Calculated properties

Hf₃Ge₂ in P4/mbm was studied in rev-vdW-DF2, where its lattice constant a equals 7.118 Å and its lattice constant c equals 3.674 Å. In experiments on Hf3Ge2 (P4/mbm), a = 7.06, c = 3.72 Å (U3Si2 type).

CsB3O5 in P212121 was studied in DFT-r2SCAN, where its lattice constant a equals 6.047 Å, its lattice constant b equals 8.480 Å and its lattice constant c equals 9.599 Å. When it is measured, a = 6.213, b = 8.521, c = 9.17 Å (diffraction, on the paper's own axes).